Computed values

## brannerite-type MgO6V2
PBE0 results
remark: it relaxed far from the starting structure
calculated least direct gap: 5.24 eV

## B1 FK, based on the r2SCAN crystal structure
r2SCAN0 results
calculated least direct gap: 9.42 eV
experiment: band gap 10.9 eV (rocksalt, 80 K, direct, Γ15(3/2)-Γ1 interband threshold, optical absorption)

## Ba3Cs2O14P4 (#19)
r²SCAN results
calculated least direct gap: 5.52 eV

## GdH2NO5 (#4), geometry from r2SCAN plus rVV10 nonlocal correlation
HISS results
calculated least direct gap: 6.44 eV

## bixbyite O3Y2
rVV10 results
calculated least direct gap: 3.85 eV
experiment: band gap 5.6 eV (cubic)

## layered perovskite La2O7Ti2 (#4), based on the r2SCAN crystal structure
an optimally tuned hybrid with spin-orbit coupling results
calculated least direct gap: 4.81 eV
experiment: band gap 3.8 eV (monoclinic perovskite)

## Li2ZnGe (F-43m), on the r2SCAN structure
PBE0 results
calculated least direct gap: 1.86 eV

## CdGe2Na2S6 (#9)
PBE0 results
calculated least direct gap: 4.14 eV

## Tm2ZnS4 (Pnma), on the r2SCAN structure
DD-r2SCANH results
remark: 4f levels left out
calculated least direct gap: 3.89 eV
experiment: band gap 3.6 eV (olivine type)

## MgAl2O4 spinel (Fd-3m)
HSE results
calculated least direct gap: 7.22 eV

## CsInCl3 (I4/m)
BLYP results
calculated least direct gap: 2.39 eV
experiment: optical gap 2.9 eV (charge-ordered distorted double perovskite, 300 K, optical absorbance in diamond anvil cell)

## beta-BH4K
r2SCAN0 results
calculated least direct gap: 8.40 eV

## half-Heusler TiCoSb (F-43m)
PBE0 results
calculated least direct gap: 3.15 eV

## RbAuI3 (C2/m), on the r2SCAN+rVV10 structure
G0W0@PBE results
calculated least direct gap: 1.00 eV

## monoclinic NaS2Sb, based on the r2SCAN crystal structure
GLLB-SC results
calculated least direct gap: 1.76 eV
experiment: NaS2Sb (alloy, Fm-3m): smallest direct gap 2.0 eV (film, optical absorption)

## rhodochrosite (CMnO3) (#167)
HSE06+D3 results
remark: D3 may have made this false
calculated least direct gap: 5.53 eV